PW91 run on (0001)-oriented alpha-gallium oxide surface (No. 167), slab thickness = 9.1 Å finished: electron affinity = 4.30 eV; vs lab value: Ga2O3 (β): electron affinity 4 eV (bulk)
HSE06@PBE run on Ga2TeSe (R3m), sheet, 1 layer (remark: doubtful) finished: electron affinity = 3.90 eV
DFT-LDA run on (100)-oriented GeSi₂ surface (No. 12), H-terminated 5.8 Å slab finished: electron affinity = 3.56 eV
r²SCAN+rVV10 run on (112̄0)-oriented Pb₂SnSe₃ surface (No. 164), slab thickness = 4.3 Å finished: electron affinity = 3.25 eV
LAK run on zinc-blende GaSb (F-43m), (110) surface, 8.6 Å film finished: electron affinity = 3.87 eV; vs lab value: electron affinity 4.06 eV (single crystal, (110) face, photoelectric threshold minus gap)
DFT-LDA run on YSc2AlN4 (R3m), (11-20) surface, 7.9 Å film finished: electron affinity = 2.92 eV
HSE06@PBE run on SnF₄ (tin(IV) fluoride) (No. 139), sheet, 2 ML finished: electron affinity = 6.44 eV
HSE06@PBE run on HfO₂ (hafnium oxide) (No. 137), (100)-oriented surface, slab thickness = 8.9 Å finished: electron affinity = 1.43 eV; vs lab value: HfO2 (phase not stated): electron affinity 2.7 eV
DFT (PBEsol) run on (112̄0)-oriented In₃GaN₃As surface (No. 156), slab thickness = 5.4 Å finished: electron affinity = 4.70 eV
HSE06@PBE run on Ge₂SSe (No. 11), sheet, 3 ML finished: electron affinity = 3.35 eV
PBE0@PBE run on alpha-GeSe (Pnma), sheet, 2 layers finished: electron affinity = 3.01 eV; vs lab value: GeSe (Pnma): electron affinity 4.27 eV (ionisation energy less the band gap)
DFT (PBE) run on wurtzite InP (P63mc), (10-10) surface, 7.3 Å film finished: electron affinity = 4.05 eV; vs lab value: InP (cubic, F-43m): electron affinity 4.38 eV
DFT (PBE) run on KO₄Cl, (001) film, thickness ~7 Å, S replacing the outermost O atoms finished: electron affinity = 3.88 eV
HSE06 hybrid DFT run on PbCdSSe (R3m), (11-20) surface, 6.3 Å film finished: electron affinity = 3.44 eV
DFT (PBE) run on (001)-oriented tetragonal barium peroxide surface, slab thickness = 6.9 Å finished: electron affinity = 1.80 eV
WC run on VNiSi (F-43m), (110) surface, 7.8 Å film finished: electron affinity = 4.63 eV
DFT (PBE) run on (112̄0)-oriented GaAlPSb surface (No. 160), slab thickness = 6.2 Å finished: electron affinity = 4.84 eV
DFT (PBE) run on HfZrO4 (Cmmm), (010) surface, 13.8 Å film finished: electron affinity = 3.87 eV
HSE06@PBE run on 2H-tin disulfide, sheet, 3 ML finished: electron affinity = 4.96 eV; vs lab value: SnS2 (P-3m1): electron affinity 4.24 eV
DFT (PBE) run on Sn₂PtSSe₅ (No. 8), sheet, 2 ML (remark: doubtful) finished: electron affinity = 4.62 eV
DFT (PBE) run on (100)-oriented Hg₃S₂Se surface (No. 119), slab thickness = 6.3 Å finished: electron affinity = 4.55 eV
AM05 run on (112̄0)-oriented CaMgTe₂ surface (No. 156), slab thickness = 9.5 Å finished: electron affinity = 2.81 eV
DFT-LDA run on ZrO2 (P42/nmc), (100) surface, 5.3 Å film finished: electron affinity = 2.34 eV; vs lab value: ZrO2 (phase not stated): electron affinity 2.5 eV
r²SCAN+D3(BJ) run on PtSSe (P21/m), sheet, 2 layers finished: electron affinity = 4.67 eV